- cubic VSi (space group P213, No. 198): PBEsol+DMFT largest lasting moment of a d shell in the paramagnet 0.145 μB, largest instantaneous moment of a d shell 1.869 μB, mass enhancement of the quasiparticles 1.245
- tetragonal yttrium oxytelluride (Y2O2Te) (space group I4/mmm, No. 139), (110) in-plane biaxial strain of +2%: PBEsol volume 19.2 Å³/atom
- orthorhombic Al6RuCo5 (space group Cmmm, No. 65), cell parameters taken from Rh5RuAl6: PBEsol calculated band gap 0.00 eV
- trigonal ordered Sc0.5Ga0.5N (space group P3m1, No. 156), at 1.5 gigapascals: HSE06 calculated band gap 3.40 eV
- orthorhombic ordered Ta0.5Nb0.5Mo (space group Pmmm, No. 47), (010) in-plane biaxial strain of -2%: SOGGA density of states within about 0.2 eV of the Fermi level 0.632 states/eV per atom, mean Fermi velocity 7.174 10⁵ m/s, energy relative to the unstrained cell 14.95 meV/atom, mean in-plane stress, positive in tension -7.491 GPa
- C8H4Cr2Se8P2 (space group Cmce): HSE06 mean electron mass 1.07 m_e
- orthorhombic Ga3Hf2Si (space group Fddd, No. 70): r2SCAN density 9.496 g/cm³, mean distance to the nearest neighbour 2.703 Å, lattice constant a 5.496 Å, lattice constant b 8.994 Å, lattice constant c 16.82 Å, mean distance from the Hf site to its 10 nearest neighbours 2.894 Å
- In6AlSb7 (space group R3m), -1.5% uniaxial strain along [1-100]: BEEF-vdW volume 36.1 Å³/atom
- hexagonal SrKCO3F (space group P-6m2, No. 187), (0001) in-plane biaxial strain of -2%: WC volume 15.4 Å³/atom; vs experiment: unstrained SrKCO3F (P-6m2): volume = 16.07 Å³/atom (293 K, diffraction)
- tetragonal In7N2P5 (space group I-4m2, No. 119): WC (remark: doubtful: it includes the strain energy of another functional's geometry) energy of formation -0.07 eV/atom
- cubic Pt3Nb (space group Pm-3m, No. 221): PBEsol elastic constant C44 98.44 GPa, Poisson's ratio (Hill average) 0.355, longitudinal speed of sound in a polycrystal 4.682 km/s, transverse speed of sound in a polycrystal 2.218 km/s, elastic Debye temperature 298.6 K
- tetragonal ordered Mo0.5W0.5 (space group P4/nmm, No. 129): WC density of states within about 0.2 eV of the Fermi level 0.537 states/eV per atom, mean Fermi velocity 5.006 10⁵ m/s
- tetragonal Co4RhHf5 (space group P4/mmm, No. 123): r2SCAN-L density of states within about 0.2 eV of the Fermi level 1.015 states/eV per atom
- monoclinic MoSnZrO6 (space group Cm, No. 8): r2SCAN density of states within about 0.2 eV of the Fermi level 0.141 states/eV per atom, spin polarisation near the Fermi level 99.86 %, largest spin moment on one atom 1.742 μB
- rhombohedral SnTl4Se8 (space group R3m, No. 160): PET-MAD-S 1.6 (machine-learned potential) volume 29.0 Å³/atom
- rhombohedral ordered ZnSn0.5Ge0.5O3 (space group R3, No. 146): GW (G0W0 from PBE) calculated smallest direct gap 3.154 eV
- trigonal NiCuTl2Cl6 (space group P-3m1, No. 164): HSE12s largest spin moment on one atom 1.720 μB
- orthorhombic AlV2 (space group Cmcm, No. 63): LDA density of states within about 0.2 eV of the Fermi level 0.882 states/eV per atom
- orthorhombic Mg2Ge3 (space group Pnnm, No. 58): PET-OMAD-S (machine-learned potential) energy of formation 0.01 eV/atom
- Fe5Ge (space group P-3m1), on the lattice of Fe5Sn: PBEsol+DMFT largest lasting moment of a d shell in the paramagnet 2.390 μB, largest instantaneous moment of a d shell 2.656 μB
- orthorhombic Ga5InSb3As3 (space group Pmm2, No. 25): r2SCAN bulk modulus 58 GPa
- BaSrO4 (space group C2/m), at 12 GPa: r2SCAN mean electron mass 0.55 m_e
- monoclinic Al7P6Sb (space group Cm, No. 8), uniaxial [010] strain of +0.75%: r2SCAN hole mass (harmonic mean over directions) 0.366 m_e, energy relative to the unstrained cell 0.472 meV/atom, uniaxial stress, positive in tension 0.944 GPa
- triclinic C10H12N2O8S2 (space group P-1, No. 2), (001) in-plane biaxial strain of -1%: HSE06+D3 lattice constant a 6.668 Å, lattice constant b 6.968 Å, lattice constant c 8.004 Å, density 1.686 g/cm³, mean distance to the nearest neighbour 1.179 Å, shortest distance from H to its first shell of neighbours 1.037 Å